Simulation summary

formula & space group & case & expt. & functional & result \\
\hline
InP & - & structure relaxed with r2SCAN+rVV10 & band gap 1.35 eV (sphalerite, at Γ) & QSGW with the vertex & computed smallest direct gap 1.45 eV \\
NiO & Fm-3m & - & volume 9.12 Å³/atom (diffraction) & vdW-DF-cx & average volume per atom 8.8 Å³ per atom \\
CeP$_{2}$S$_{7}$Tl$_{2}$ & P2$_{1}$/c & - & volume 25.06 Å³/atom (175 K, diffraction) & r2SCANh & average volume per atom 26.4 Å³ per atom \\
Bi2MnTe4 & R-3m & - & band gap 0.17 eV (single crystal, 30 K, infrared interband onset) & SCAN & computed VBM–CBM gap 0.64 eV \\
brucite Mg(OH)2 & P-3m1 & - & a = 3.147, c = 4.769 Å (brucite) & LAK & lattice parameter a 3.146 Å; c lattice constant 4.702 Å \\
AuI$_{3}$Rb & C2/m & - & - & HSE & formation energy per atom -0.76 eV per atom \\
InN & - & - & a = 3.548 Å (wurtzite, 298 K) & r²SCAN & lattice parameter a 3.548 Å; c lattice constant 5.722 Å \\
C$_{2}$Ca & I4/mmm & - & C2Ca (P-1): volume 16.32 Å³/atom (diffraction) & PET-MAD (a learned potential that was trained on r2SCAN), at its own relaxed structure and not DFT's & average volume per atom 16.2 Å³ per atom \\